Calculated properties

Crystal & Symmetry & Case & Theory & Remark & Result & experiment \\
\hline
monoclinic At$_2$Br & C2 & freestanding sheet, 3-layer slab & rVV10 & - & valence band maximum below the vacuum level 5.95 eV & - \\
monoclinic InCrGaF$_6$ & C2 & neutral vacancy on the F sublattice (V$_{\mathrm{F}}$) (site 3 of 3), calculated in a cell of 27 atoms & PBEsol+DMFT & - & largest lasting magnetic moment of any d shell in the paramagnetic regime 3.941 Bohr magnetons; largest equal-time local magnetic moment of any d shell 3.966 Bohr magnetons & - \\
tetragonal HfPd$_2$Cu(110) surface & P4/mmm & 7.1 Å thick layer & r2SCAN+rVV10+SOC & doubtful: it includes the strain energy of another functional's geometry & γ$_{surf}$ 1.80 J/m^2 & - \\
monoclinic MnNi$_4$ & C2/m & - & vdW-DF2 & doubtful & cell volume per atom 11.8 Å³/atom & - \\
TaWMo & I4mm & - & r²SCAN & - & cell volume per atom 16.4 Å³/atom & - \\
trigonal SrGa$_2$Si$_2$(11$\bar{2}$0) surface & P$\bar{3}$m1 & 4.2 Å thick layer & PBEsol & - & γ$_{surf}$ 0.77 J/m^2 & - \\
trigonal Ba$_3$TaNbCrO$_9$ & P3m1 & - & SevenNet-0 (machine-learned potential) & doubtful: the cell and its end members may not have kept one structure & E$_{mix}$ (ref. Ba$_3$Ta$_2$CrO$_9$ and Ba$_3$Nb$_2$CrO$_9$, both P$\bar{3}$m1) 1.408 meV atom⁻¹ & - \\
hexagonal Ti$_4$N$_2$PSb & P$\bar{6}$m2 & substitutional C impurity at the P site (C$_{\mathrm{P}}$), 1 out of 4 & SevenNet-l3i5 (machine-learned potential) & - & energy of substitution 1.75 eV & - \\
hexagonal MgO(11$\bar{2}$0) surface & P6$_3$mc & 4.9 Å thick layer & SCAN & - & theoretical minimum direct band gap 3.211 eV & bulk MgO (Fm-3m): band gap 7.8 eV \\
Ti3SiGe2 & P63/mmc & Nb substituting for Ti (next to 6 Ge), 1 in 18 & r²SCAN & - & energy of substitution 0.59 eV & - \\
In3PSb2 & P-3m1 & (11-20) surface, 6.0 Å film & PET-MAD-S 1.6 (machine-learned potential) & - & γ$_{surf}$ 0.55 J/m^2 & - \\
Ru2CeGe2 & I4/mmm & v_Ce[0], 25-atom supercell, referenced to the pure elements & MACE-MPA-0 (machine-learned potential) & - & ΔE$_f$ 4.18 eV & - \\
tetragonal NbPt$_{12}$Zn$_3$ & P4/mmm & neutral N in an interstitial position (N$_{\mathrm{i}}$), calculated in a cell of 32 atoms & r2SCAN-L & - & mean density of states in a window of roughly ±0.4 eV centred on E$_F$ 0.656 states/eV per atom & - \\
trigonal CaAu$_2$AgAl$_2$(11$\bar{2}$0) surface & P$\bar{3}$m1 & 6.6 Å thick layer & r2SCAN+SOC & doubtful: it includes the strain energy of another functional's geometry & γ$_{surf}$ 1.11 J/m^2 & - \\
tetragonal Rh$_2$Pt$_3$(001) surface & I4/mmm & 9.7 Å thick layer & PBEsol & - & E$_{vac}$ − E$_F$ 5.70 eV & - \\
rhombohedral La$_2$BiFeO$_6$ & R3 & neutral Cu in an interstitial position (Cu$_{\mathrm{i}}$), 30-atom supercell, elemental reference states & r2SCAN+rVV10 & - & ΔE$_f$ 2.12 eV & - \\
tetragonal BaRhGe$_3$(100) surface & I4mm & 4.5 Å thick layer & r2SCAN+D3(BJ)-ATM & - & E$_{vac}$ − E$_F$ 3.47 eV & - \\
trigonal K$_3$NaP$_2$O$_6$F$_2$ & P$\bar{3}$m1 & neutral Li in an interstitial position (Li$_{\mathrm{i}}$), 28-atom supercell, elemental reference states & HSE06 & doubtful: it includes the strain energy of another functional's geometry & ΔE$_f$ 2.25 eV & - \\
Hf3Zr3VBi2 & P31m & Ti substituting for Zr, 1 in 9 & PBEsol & doubtful: the cells may differ in a second way, such as a distortion that only some of them made, so their differences needn't come from the stated change & mean density of states in a window of roughly ±0.4 eV centred on E$_F$ 0.800 states/eV per atom & - \\
tetragonal YAuCuSi$_2$ & I$\bar{4}$m2 & - & PBEsol & - & mean density of states in a window of roughly ±0.2 eV centred on E$_F$ 0.210 states/eV per atom; Voigt–Reuss–Hill shear modulus 68.13 GPa; modulus of elasticity (Hill average) 174.2 GPa; elastic constant C$_{11}$ 208.0 GPa; elastic constant C$_{12}$ 66.76 GPa; elastic constant C$_{13}$ 101.4 GPa & - \\
orthorhombic ZrNb$_2$Pt & Ama2 & - & HSE06 & - & mean density of states in a window of roughly ±0.4 eV centred on E$_F$ 0.500 states/eV per atom & - \\
orthorhombic Bi$_3$Sb$_5$O$_4$S$_8$ & Imm2 & - & HSE12 & - & median energy of optical excitations 2.835 eV & - \\
tetragonal Ba$_6$In$_4$O$_{10}$TeSe & I4/mmm & - & MACE-MPA-0 (machine-learned potential) & - & E$_{form}$ -2.12 eV/atom & - \\
Ag2CuAl & P4mm & - & PBEsol & - & mean density of states in a window of roughly ±0.4 eV centred on E$_F$ 0.251 states/eV per atom & - \\